Computed values

* Ba2PtRhN2 (space group Pmmm): DFT-r2SCAN mean atomic volume 20.8 Å³/atom
* Cs2LaAcO4 (space group P-3m1): DFT-HSE06 mean atomic volume 21.9 Å³/atom
* Ba2Rh3Ir (space group R-3m): DFT-r2SCAN mean atomic volume 20.3 Å³/atom
* Cs2Te (space group Pnma): r2SCAN+rVV10 mean atomic volume 48.6 Å³/atom
* Nd2MgPtO6 (space group P2_1/c): DFT-r2SCAN mean atomic volume 12.2 Å³/atom
* BiN (space group P6_3/mmc): DFT-r2SCAN mean atomic volume 17.2 Å³/atom
* RbBr3 (space group Pnma): DFT-r2SCAN mean atomic volume 36.1 Å³/atom
* KLiO (space group P4/nmm): r2SCAN+U mean atomic volume 17.7 Å³/atom
* LiRuGaAl (space group F-43m): DFT-PBE mean atomic volume 13.8 Å³/atom
* Na2SnAs2 (space group Cmc2_1): r2SCAN+rVV10 mean atomic volume 24.8 Å³/atom
* MnFe2B4 (space group Immm): DFT-r2SCAN mean atomic volume 7.9 Å³/atom
* In2O2(CN2) (space group P-3m1): DFT-r2SCAN mean atomic volume 12.5 Å³/atom
* RbPbSb (space group Imm2): r2SCAN+rVV10 mean atomic volume 37.5 Å³/atom
* Rb3VO4 (space group I-42m): DFT-r2SCAN mean atomic volume 21.0 Å³/atom
* Hf2Zr3Ir3H (space group P6_3/mcm): DFT-r2SCAN mean atomic volume 17.2 Å³/atom
* Ag2MgGeTe4 (space group I-4): r2SCAN+rVV10 mean atomic volume 31.4 Å³/atom
* ZrSe2S (space group P21/m): HSE06+D3 mean atomic volume 21.4 Å³/atom
* cubic TiAl3: DFT-r2SCAN mean atomic volume 15.5 Å³/atom
* RbH4Cl5 (space group I-4): DFT-r2SCAN mean atomic volume 23.5 Å³/atom
* KCuTe (space group P6_3/mmc): r2SCAN+rVV10 mean atomic volume 27.9 Å³/atom; vs experiment: volume 28.57 Å³/atom (diffraction)
* LiZrPtAl (space group F-43m): DFT-r2SCAN mean atomic volume 15.9 Å³/atom
* KPd3Bi4 (space group P-3m1): DFT-r2SCAN mean atomic volume 27.1 Å³/atom
* MgCN2 (space group P6_3/mmc): DFT-r2SCAN mean atomic volume 10.9 Å³/atom
* SnP2Se6 (space group R3): rev-vdW-DF2 mean atomic volume 25.8 Å³/atom
* shandite-type Rh3Sn2S2: r2SCAN+rVV10 mean atomic volume 17.5 Å³/atom
* Dy3WO6(BO3) (space group P6_3): DFT-r2SCAN mean atomic volume 11.8 Å³/atom
* Na2AgPb (space group F-43m): DFT-PBEsol mean atomic volume 23.0 Å³/atom
* CsLu(CO3)2 (space group R-3m): DFT-HSE06 mean atomic volume 15.9 Å³/atom
* Cu3TaTe2Se2 (space group Cmm2): DFT-r2SCAN mean atomic volume 24.6 Å³/atom
* Ac2RuZn (space group Amm2): DFT-r2SCAN mean atomic volume 28.2 Å³/atom
* wurtz-stannite Ag2CdSnS4: r2SCAN+rVV10 mean atomic volume 24.2 Å³/atom
* TiSnO4 (space group I-4m2): DFT-r2SCAN mean atomic volume 12.6 Å³/atom